| Formula | Space group | Case | Theory | Remark | Result | experiment |
|---|---|---|---|---|---|---|
| ordered W0.5Mo0.5S1.25Se0.75 | Pm | - | PBE+D3(BJ) | - | heat of formation -0.84 eV per atom | - |
| Sn2CSi | P3m1 | - | optB88-vdW | - | density of states within about 0.4 eV of the Fermi energy 0.183 states/eV per atom | - |
| NaCl-type hafnium monocarbide | - | (001) surface, film 6.9 angstroms in thickness | PBE | - | theoretical VBM–CBM gap 0.00 eV | - |
| RuTiGe2O8 | Imm2 | - | PBE | doubtful | highest spin moment of any atom 1.370 μ_B | - |
| corundum-type gallia | - | (0001) surface, film 9.0 angstroms in thickness | HSE06@PBE | - | VBM depth below vacuum 7.99 eV | - |
| HfTiSe2Te2 | Pm | - | r2SCAN+D3(BJ) | - | lattice constant a 6.445 angstrom; cell length b 3.754 angstrom; lattice parameter c 6.504 angstrom | - |
| ordered Zr0.5Ti0.5Ge0.5Si1.5 | C2 | (100) surface, film 8.6 angstroms in thickness | PBE | - | E_vac − EF 4.03 eV | - |
| ordered Ga0.2Al0.8P0.6As0.4 | Cm | neutral P-on-As antisite (next to 1 Al and 3 Ga), supercell size: 30 atoms, reference: pure elements | r2SCAN | doubtful: it includes the strain energy of another functional's geometry | defect formation energy -0.18 eV | - |
| TiGeSi | C2/c | - | PW91 | - | density of states within about 0.2 eV of the Fermi energy 0.367 states/eV per atom | - |
| ordered TiNCl0.5Br0.5 | Pmm2 | nanosheet, 2 ML | LDA | doubtful | VBM depth below vacuum 6.03 eV | - |
| HfSSe | Cm | neutral Hf vacancy (next to 3 S and 3 Se), 27-atom cell, from the pure elements | r2SCAN+D3(BJ) | - | defect formation energy 7.12 eV | - |
| HfZrN2 | C2/m | (010) surface, 4.8 Å film | r2SCAN | - | E_vac − EF 3.40 eV | - |
| magnesium cadmium zinc oxide Mg2CdZn3O6 | R3 | - | PBEsol | - | ρ 5.043 g/cm^3; mean distance to the closest neighbouring atom 1.982 angstrom; lattice constant a 5.737 angstrom; lattice parameter c 15.71 angstrom; avg. distance from Mg to its 4 NNs 1.961 angstrom; avg. distance from Cd to its 4 NNs 2.167 angstrom | - |
| ordered Zr0.25Ti1.75N | Amm2 | - | PBE | - | density of states within about 0.4 eV of the Fermi energy 0.533 states/eV per atom | - |
| calcium nickel silicide CaNi2Si | P63/mmc | - | PET-OMat-S (machine-learned potential) | - | average volume per atom 16.8 Å3/atom | volume 17.16 Å³/atom (diffraction) |
| intermetallic MgLa2Ni2 | P4/mbm | - | PBEsol | - | lattice constant a 7.489 angstrom; lattice parameter c 3.862 angstrom | a = 7.645 Å (X-ray diffraction) |
| intermetallic NiCuAl | Imm2 | - | PET-OMat-S (machine-learned potential) | - | GH 43.66 GPa; E_Hill 119.3 GPa; νH 0.366; aggregate compressional wave velocity VP 5.493 km s⁻¹; polycrystalline shear wave velocity 2.526 km s⁻¹; elastic-constant Debye temperature TD 369.4 K | - |
| lanthanum ruthenium phosphide LaRu2P2 | I4/mmm | (101) surface, film 3.8 angstroms in thickness | PBEsol | - | surface formation energy 1.80 J/m² | - |
| WSSe | P-3m1 | Cl-for-Se substitution, substituted fraction x = 1/8 | PBE+D3(BJ) | - | lattice constant a 3.199 angstrom; lattice parameter c 12.52 angstrom; average distance from the impurity site to the 3 nearest atoms 2.518 angstrom; relative variation of the volume per atom -0.629 % | - |
| ordered Cs2Sb1.5P1.5 | Cm | - | PET-OMat-S (machine-learned potential) | - | heat of formation -0.40 eV per atom | - |
| vacancy-ordered double perovskite Rb2SnBr6 | Fm-3m | (111) surface, 18.4 Å film | r2SCAN | - | surface formation energy 0.08 J/m² | - |
| tantalum boride Ta3B4 | Immm | neutral vacancy on the B sublattice (9-fold site), supercell of 35 atoms, under boron-rich conditions | PBEsol | - | defect formation energy 1.73 eV | - |
| ordered Al0.625Ga0.375Te0.5Se0.5 | - | nanosheet | PBE0@PBE | doubtful | electron affinity 3.23 eV | - |
| lead metastannate (PbSnO3) | Cmcm | (110) surface, film 6.2 angstroms in thickness | PBEsol | - | electron affinity 3.90 eV | - |